orthorhombic magnesium tin sulfide (Mg2SnS4) (space group #36) was studied in DFT-r2SCAN, where its cell volume per atom equals 20.3 Å3/atom.
Within SCAN, trigonal Fe-In compound Fe5In (space group #164) is found to have a cell volume per atom of 13.0 Å3/atom.
cubic thallium silver rhodium chloride (Tl2AgRhCl6) (space group #225) was studied in OFR2, where its cell volume per atom equals 23.9 Å3/atom.
tetragonal molybdenum cobalt silicide (MoCo3Si5) (space group #119) was studied in DFT-r2SCAN, where its cell volume per atom equals 13.1 Å3/atom.
hexagonal Nb-W-Ir compound NbWIr6 (space group #187) was studied in PET-OMAD-S (machine-learned potential), where its cell volume per atom equals 14.4 Å3/atom.
Within MS-PBEl, La2Pd4Ga3Si (space group P-4m2) is found to have a cell volume per atom of 19.2 Å3/atom.
Within rMS-RPBEl, cubic Lu-Bi compound LuBi (space group #221) is found to have a cell volume per atom of 27.5 Å3/atom.
Within DFT-PBEsol, monoclinic La-Pt-Au compound LaPtAu2 (space group #15) (external pressure of 3 GPa) is found to have a cell volume per atom of 20.4 Å3/atom.
Within PET-MAD-S 1.6+D3(BJ) (machine-learned potential), Ag4CdHgSn2S4Se4 (space group P1) is found to have a cell volume per atom of 25.7 Å3/atom.
As measured, C8H10N2O6 (P1) at ambient pressure has a volume of 9.63 Å³/atom (293 K, diffraction). Within r2SCAN+D3(BJ), triclinic C8H10N2O6 (space group #1) (external pressure of 1.5 GPa) is found to have a cell volume per atom of 8.3 Å3/atom.
Within DFT-PBEsol, trigonal Hg2ZnSeTe2 (space group #156) is found to have a cell volume per atom of 30.5 Å3/atom.
Co2Au5Si (space group Pbam) was studied in PET-OMat-S (machine-learned potential), where its cell volume per atom equals 16.1 Å3/atom.